Computed values

Task: estimate the HSE06@PBE result for orthorhombic cadmium tin zinc oxide CdSnZnO3 (Pmm2).
Answer: computed energy gap 1.11 eV

Q: What does PBEsol+U+SOC give for trigonal CdZnSeTe (P3m1)?
A: The computed energy gap is 0.40 eV.

Task: estimate the PW91 result for orthorhombic zirconium titanium oxide ZrTi3O8 (C222) (+2.4% biaxial strain in the (010) plane, other dimensions held).
Answer: computed energy gap 2.09 eV

Task: estimate the r2SCAN result for zincblende MnN.
Answer: computed energy gap 0.28 eV

Task: estimate the PBE0@PBE result for NaNbSe2 (P63/mmc).
Answer: computed energy gap 1.50 eV

Q: What does rVV10 give for AsSb3 (Cm) (+1% biaxial strain in the (100) plane)?
A: The computed energy gap is 0.00 eV.

Task: estimate the AM05 result for rhombohedral cobalt manganese tin oxide CoMn2SnO6 (R3).
Answer: computed energy gap 0.00 eV

Task: estimate the HSE03 result for trigonal Zr2SeTe3 (P3m1).
Answer: computed energy gap 0.00 eV

Q: What does PBE0@PBE give for rhombohedral Pb3Ge3WO12 (R3) (+2% biaxial strain in the (0001) plane)?
A: The computed energy gap is 5.75 eV.

Task: estimate the GW (G0W0 from PBE) result for monoclinic AlB2N2As (Cm) (on the lattice of AlB2N2P).
Answer: computed energy gap 2.15 eV

As measured, GaSb (F-43m) has a band gap of 0.72 eV (zinc blende, 300 K, optical absorption).
Q: What does PBE0 give for zincblende GaSb?
A: The computed energy gap is 1.48 eV.

Task: estimate the HSE06 result for rhombohedral strontium iron titanium oxide SrFe2TiO6 (R3).
Answer: computed energy gap 3.21 eV

When PbSnF4 (fluorite, Fm-3m) is measured, the band gap is 3.5 eV (quenched to room temperature).
Task: estimate the HSE06@PBE result for alpha-PbSnF4.
Answer: computed energy gap 4.13 eV

Experimentally, LiNbO3 (R3c) has an optical gap of 3.9 eV (single crystal, 298 K, approximate, absorption edge near 320 nm, undoped, unreduced).
Task: estimate the HSE06@PBE result for paraelectric LiNbO3 (at 10 GPa).
Answer: computed energy gap 4.66 eV

As measured, CdS (P63mc) has a band gap of 2.58 eV (at 1.3 K).
Q: What does LDA give for wurtzite CdS?
A: The computed energy gap is 0.92 eV.

Q: What does r2SCAN give for hexagonal ruthenium nitride RuN (P-62m) (on the lattice of TaN)?
A: The computed energy gap is 0.00 eV.

Q: What does HSE06@PBE give for Mg2ZrSnO6 (P4/mmm)?
A: The computed energy gap is 2.47 eV.

Q: What does HSE03 give for Ge3SeTe2 (C2/m) (at 1 GPa)?
A: The computed energy gap is 0.36 eV.

When Mg0.5Zn0.5O (alloy) is measured, the band gap is 4.5 eV (film).
Task: estimate the PBE result for trigonal magnesium zinc oxide MgZnO2 (P3m1).
Answer: computed energy gap 1.73 eV

As measured, unstrained MoP2 (orthorhombic Cmc21) has a band gap of 0 eV (metallic, no gap).
Task: estimate the optB88-vdW result for monoclinic molybdenum phosphide MoP2 (C2/m) (+2.25% shear strain between [010] and [001]).
Answer: computed energy gap 0.00 eV

Task: estimate the LAK result for nevskite (BiSe) (+1% biaxial strain in the (0001) plane).
Answer: computed energy gap 0.00 eV

Q: What does SCAN give for orthorhombic intermetallic CoNi2AgAl4 (Pmmm)?
A: The computed energy gap is 0.00 eV.

Task: estimate the PBE0@PBE result for tetragonal cesium lithium tin nitride CsLiSnN2 (P-4m2).
Answer: computed energy gap 2.23 eV

When HfO2 (monoclinic, P21/c) is measured, the band gap is 5.7 eV.
Q: What does GW (G0W0 from PBE) give for c-HfO2?
A: The computed energy gap is 5.30 eV.